First-principles data

| crystal | symmetry | system | theory | remark | result | expt. |
|---|---|---|---|---|---|---|
| monoclinic ZrO2 | P2_1/c | - | DFT (PBE) | - | atomic volume 12.0 Å3/atom | volume 11.70 Å³/atom (diffraction) |
| C11b CuZr2 | - | substitutional zinc on the copper site, 1-in-9 replacement | DFT (PBEsol) | - | substitutional energy -0.08 eV | - |
| ordered Sb2Se1.5Te1.5 | P-1 | neutral antimony vacancy defect (next to 2 Se and 4 Te), pure-element reservoirs, 30-atom supercell | PBEsol+D3(BJ) | doubtful: it includes the strain energy of another functional's geometry | defect formation enthalpy ΔHf 1.79 eV | - |
| C2 Si1 W1 | R3m | - | SCAN | - | mean density of states in a window of roughly ±0.4 eV centred on EF 0.369 states/eV per atom | - |
| Li1 Sb1 | P4/mmm | substitutional gold on the lithium site, 1-in-16 replacement | DFT (r2SCAN) | doubtful | substitutional energy 1.70 eV | - |
| rhombohedral FeF3 | R-3c | Cl substituting for F, 1 in 24 | DFT (r2SCAN) | not the ground state | cell spin magnetic moment 40 μB; max. atomic spin moment ms 4.334 μB | - |
| ordered Sc0.75In0.25N | Pm-3m | - | PET-OMat-S (machine-learned potential) | - | Γ-point frequency of the computational cell's topmost phonon branch 515.1 cm⁻¹; ΔE_mix vs. Fm-3m ScN and Fm-3m InN 52.32 meV atom⁻¹ | - |
| Ta4MnS8 | P63/mmc | - | optB86b-vdW | doubtful | mean density of states in a window of roughly ±0.4 eV centred on EF 0.363 states/eV per atom; spin polarisation near the Fermi level 26.01 % | - |
| Al1 N1 | - | - | SCAN | doubtful: it includes the strain energy of another functional's geometry | E_form -1.64 eV atom⁻¹ | formation enthalpy -76.1 kcal/mol (298 K, dissociation pressure) |
| Nb1 O15 Ta5 | P1 | - | r2SCAN+D3(BJ)-ATM | doubtful: it includes the strain energy of another functional's geometry | ΔE_mix vs. Cm Ta2O5 and Cm Nb2O5 2.197 meV atom⁻¹ | - |
| rutile VO2 | P42/mnm | (100) surface, 6.9 Å film | DFT (PBEsol) | - | magnetic moment 0.33 μ_B/atom | - |
| Mn2 Sn1 Ti1 (100) | Ama2 | 4.4 Å slab | DFT (PBEsol) | doubtful | surface energy per unit area 1.56 J m-2 | - |
| Ag1 Ca1 | Cmcm | - | DFT (PBE) | - | a-axis lattice constant 4.126 angstrom; cell length b 11.50 angstrom; unit-cell parameter c 4.621 angstrom; mass density 4.482 g cm⁻³; mean nearest-neighbor separation 3.040 angstrom; minimum atomic pair distance r_min 2.889 angstrom | a = 4.08, b = 11.48, c = 4.65 Å (diffraction, on the paper's own axes) |
| Ni8MgMn3Sn4 | Pm-3m | - | DFT (PBE) | - | atomic volume 14.1 Å3/atom | - |
| S2 W1 | - | neutral sulfur vacancy defect in a sheet, +1.2% in-plane biaxial strain, 36-atom supercell | DFT-LDA | - | E_vac − E_CBM 4.66 eV | - |
| ordered Na0.75Li0.25Br0.75Cl0.25 | R3m | - | PET-OMat-S (machine-learned potential) | - | shear sound speed (polycrystalline) 1.270 km s⁻¹; Debye temperature ΘD from the average sound velocity 134.8 K | - |